Calculated properties

When Ba3P3O10Cl (Pca21) is measured, the volume is 16.64 Å³/atom (293 K, diffraction). We ran hybrid DFT (HSE06) on Ba₃P₃O₁₀Cl (Pca2₁, no. 29) and found that its cell volume per atom is 16.9 Å³ per atom.